Calculated properties

Na2ZnBr4 (Cmmm, No. 65), +2% biaxial strain in the (001) plane by PBEsol+D3(BJ) → theoretical smallest direct gap 3.131 eV
MnSe (R-3m, No. 166) by LDA (remark: doubtful) → mean electron mass 1.29 m_e
TaNi7 (P-6m2) by LDA → theoretical band gap 0.00 eV
Mn2IrNi3Ga2 (P-4m2) by SevenNet-l3i5 (machine-learned potential) → lowest optical phonon at the zone centre (negative if imaginary) 100.8 cm⁻¹
ZnIn2Se4 (P-42m) by PBEsol (remark: doubtful) → mean electronic relative permittivity 8.374, long-wavelength refractive index (mean over directions) 2.894; vs measured: ZnIn2Se4 (I-4): electronic permittivity 6.84 (film, nanostructure, transmittance and reflectance)
Ni2GaSnAl (P2/m, No. 10) by optB88-vdW (remark: doubtful: it includes the strain energy of another functional's geometry) → energy of formation -0.34 eV/atom
Pb4SnS3Se2 (I4/mmm), +2% uniaxial strain along [110] by PET-MAD-S 1.6 (machine-learned potential) → volume 28.0 Å³/atom
Lu2VNiO6 (R-3, No. 148) by MACE-MPA-0 (machine-learned potential) → volume 11.6 Å³/atom
Na2ZnSnSe4 (Fmm2, No. 42) by r²SCAN (remark: doubtful) → mean electron mass 0.39 m_e
ZrPdSi (Pnma, No. 62), at 2 GPa by PET-MAD-S 1.6+D3(BJ) (machine-learned potential) → volume 16.0 Å³/atom
CsNa2Sb (R-3m, No. 166) by PBEsol → elastic constant C13 2.48 GPa, elastic constant C33 9.46 GPa, elastic constant C44 6.26 GPa, Poisson's ratio (Hill average) 0.171, longitudinal speed of sound in a polycrystal 2.616 km/s, transverse speed of sound in a polycrystal 1.648 km/s
Pb4STe3 (P4/mmm) by r²SCAN → volume 33.0 Å³/atom